Simulation summary

Q: What does r²SCAN+D3(BJ) give for wurtzite cuprous chloride in P6₃mc?
A: The calculated direct gap E_g,dir is 1.044 eV.
In experiments on CuCl (F-43m), the band gap is 3.4 eV (4 K).

Task: estimate the vdW-DF result for Ga₂In₂SSe₃ in P3m1 (ε_biax = -3% in the (0001) plane).
Answer: hole conductivity effective mass (directional harmonic mean) 0.434 mₑ

Q: What does PET-OMat-S (machine-learned potential) give for AsB₄NP₂ in Amm2?
A: The lowest zone-center optical phonon frequency (negative if imaginary) is 79.44 cm^-1.

Task: estimate the GGA-PBEsol result for AlN₂Sc in P4/mmm (+2% uniaxial deformation along [100], cell otherwise fixed).
Answer: calculated direct gap E_g,dir 0.565 eV

Task: estimate the TPSS result for GeO₄Si in I4₁md (remark: doubtful: it includes the strain energy of another functional's geometry).
Answer: formation enthalpy -2.2 eV per atom

Q: What does HSE06@PBE give for zinc tungstate in P2/c (under +4.5% shear between [100] and [010])?
A: The calculated VBM–CBM gap is 4.7 eV.

Task: estimate the GGA-PBEsol result for Co4GaGe3 in R3 (-2% biaxial strain in the (11-20) plane).
Answer: electronic density of states near the Fermi level (within about 0.2 eV) 0.699 states/eV per atom, spin polarisation in the vicinity of the Fermi level -44.62 %, highest spin moment of any atom 0.256 μ_B and average in-plane normal stress (+ tensile, − compressive) -6.800 GPa

Q: What does PBE+D3(BJ) give for Hf₂S₇SeSn₂ in P3m1?
A: The calculated direct gap E_g,dir is 1.092 eV.

Q: What does PET-MAD-S 1.6 (machine-learned potential) give for F₉LaSc₂ in Cmmm?
A: The lowest zone-center optical phonon frequency (negative if imaginary) is -148.3 cm^-1.

Q: What does r²SCAN give for La3Tl in Pm-3m (+1.2% biaxial strain in the (001) plane)?
A: The calculated VBM–CBM gap is 0.0 eV.
Experimentally, unstrained La3Tl (L1_2, AuCu3 type, Pm-3m) has a band gap of 0 eV (a metal, no gap).

Q: What does PW91 give for SnC in Fm-3m?
A: The mean atomic volume is 15 Å3/atom.

Task: estimate the GGA-PBE result for lithium chloride in P6₃mc (at a pressure of 1 GPa).
Answer: a 3.875 Å, cell parameter along the c axis 6.194 Å, ρ 1.747 g/cc, ⟨d_NN⟩ 2.355 Å, shortest Cl–neighbor distance in the first coordination shell 2.355 Å and maximum distance from Cl to its first-shell neighbors 2.362 Å
In the lab, LiCl (Fm-3m) at ambient pressure shows a density of 2.068 g/cm³ (single crystal, 295 K). In the lab, LiCl (P63mc) shows a = 3.852, c = 6.118 Å (film, 223 K, powder X-ray diffraction).

Q: What does DFT-LDA give for BiNa₆Sb in P6̄m2 (+2% uniaxial deformation along [0001], cell otherwise fixed) (remark: without LO-TO splitting)?
A: The highest Γ-point phonon frequency is 196 cm^-1.

Task: estimate the GGA-PBE result for an atomically thin sheet of molybdenum ditelluride (+0.5% equibiaxial in-plane strain).
Answer: ionization potential 4.9 eV

Task: estimate the RPBE result for ClI₂PbTl in P4/mmm (at a pressure of 4.5 GPa).
Answer: mean atomic volume 40 Å3/atom

Q: What does GGA-PBE give for Ge₂IrNi₇Si₆ in Pm?
A: The a is 5.278 Å, the unit-cell parameter b is 3.396 Å, the cell parameter along the c axis is 11.53 Å, the ρ is 7.367 g/cc, the ⟨d_NN⟩ is 2.319 Å and the cell angle beta (conventional cell) is 90.23 degrees.

Q: What does PBE+U give for FeO₆Y₃ in Cmc2₁?
A: The formation enthalpy is -3.4 eV per atom.

Q: What does EAM (force field) give for L11 CuNi?
A: The E − E(P4/mmm) is -8.59 meV atom⁻¹.

Q: What does PBE+D3(BJ) give for Nb₂S₃Se in Pm?
A: The ρ is 5.221 g/cc, the ⟨d_NN⟩ is 2.480 Å, the a is 5.772 Å, the unit-cell parameter b is 3.330 Å, the cell parameter along the c axis is 6.266 Å and the cell angle beta (conventional cell) is 107.6 degrees.

Task: estimate the GGA-PBE result for Ge₂MgO₄Zn in Cm (remark: doubtful: it includes the strain energy of another functional's geometry).
Answer: energy relative to the Pm ordering with 50% unlike pairs -2.176 meV atom⁻¹

Q: What does GGA-PBE give for a sheet of VSe2 (on the lattice of VS2)?
A: The highest spin moment of any atom is 0.791 μ_B.

Q: What does GGA-PBE give for face-centered cubic iridium?
A: The mean atomic volume is 15 Å3/atom.
In the lab, it shows a volume of 14.15 Å³/atom (diffraction).

Q: What does PET-OMat-S (machine-learned potential) give for MgO₃Zn₂ in C2/m (uniaxially strained by +0.8% along [100])?
A: The mean atomic volume is 10 Å3/atom.

Task: estimate the GGA-PBEsol result for Ru4GeSi in P-6m2.
Answer: magnetic moment 0.2 μB per atom